Nowotny–Juza lithium zinc arsenide | GGA-PBE | length of lattice vector a: 5.966 Å | ρ$_{calc}$: 4.606 g/cm^3 | avg. NN distance r$_{NN}$: 2.583 Å | average bond length from As to its 8 closest atoms: 2.583 Å; vs measured: a = 5.939 Å (powder, X-ray diffraction), density = 4.58 g/cm³ (zincblende)
B27 titanium monosilicide | GGA-PBE | length of lattice vector a: 6.537 Å | b lattice parameter: 3.646 Å | c-axis length: 5.009 Å; vs measured: a = 6.55, b = 3.64, c = 4.99 Å (published cell of synthetic TiSi, on the paper's own axes)
HfZrTi2Si4 (Pm), As substituting for Si (site 3 of 4), 12.5% As | GGA-PBE | length of lattice vector a: 5.167 Å | b lattice parameter: 3.749 Å | c-axis length: 6.775 Å | mean dopant-site bond length (CN = 9): 2.690 Å | relative change in volume per atom: 0.851 %
LaYO3 (R32), Sr substituting for Y, 1 in 6 | r²SCAN | length of lattice vector a: 6.058 Å | c-axis length: 15.39 Å | mean dopant-site bond length (CN = 6): 2.536 Å | relative change in volume per atom: 1.692 %
Au$_{3}$Zn (Pm-3m) | GGA-PBEsol | length of lattice vector a: 4.021 Å | ρ$_{calc}$: 16.76 g/cm^3 | avg. NN distance r$_{NN}$: 2.844 Å | shortest interatomic distance: 2.844 Å
TiW2HfSi4 (Pmm2) | r²SCAN | length of lattice vector a: 3.023 Å | b lattice parameter: 7.865 Å | c-axis length: 5.226 Å
tantalum diarsenide (C2/m), Ge substituting for As (GeAs) (6-fold site), with 12.5% germanium | GGA-PBEsol | length of lattice vector a: 9.358 Å | b lattice parameter: 3.324 Å | c-axis length: 7.799 Å | mean dopant-site bond length (CN = 6): 2.686 Å | relative change in volume per atom: -0.124 %
Hf$_{2}$TaNbC$_{4}$ (C2/m), Y substituting for Hf (YHf) (site 3 of 3), with 12.5% yttrium | r²SCAN | length of lattice vector a: 21.26 Å | b lattice parameter: 3.226 Å | c-axis length: 5.590 Å | mean dopant-site bond length (CN = 6): 2.389 Å | relative change in volume per atom: 1.419 %
SbScSe2Te (R3m), S substituting for Te, 1 in 7 | PBE+D3(BJ) | length of lattice vector a: 3.968 Å | c-axis length: 28.58 Å | mean dopant-site bond length (CN = 3): 2.493 Å | relative change in volume per atom: -0.913 %
BaAu$_{2}$O$_{4}$ (I4$_{1}$/a) | LDA | length of lattice vector a: 6.355 Å | c-axis length: 10.20 Å; vs measured: a = 6.43 Å (single crystal, single-crystal X-ray diffraction)
Sc$_{2}$Ge$_{2}$Te$_{5}$ (P-3m1), Sn substituting for Sc (SnSc), sublattice concentration 1/8 | rev-vdW-DF2 | length of lattice vector a: 4.180 Å | c-axis length: 17.08 Å | mean dopant-site bond length (CN = 6): 3.107 Å | relative change in volume per atom: 0.570 %
WTe2 (R3m) | rev-vdW-DF2 | length of lattice vector a: 3.541 Å | c-axis length: 21.29 Å | ρ$_{calc}$: 9.465 g/cm^3 | avg. NN distance r$_{NN}$: 2.737 Å | average bond length from Te to its 3 closest atoms: 2.737 Å; vs measured: WTe2 (Pmn21): density = 9.43 g/cm³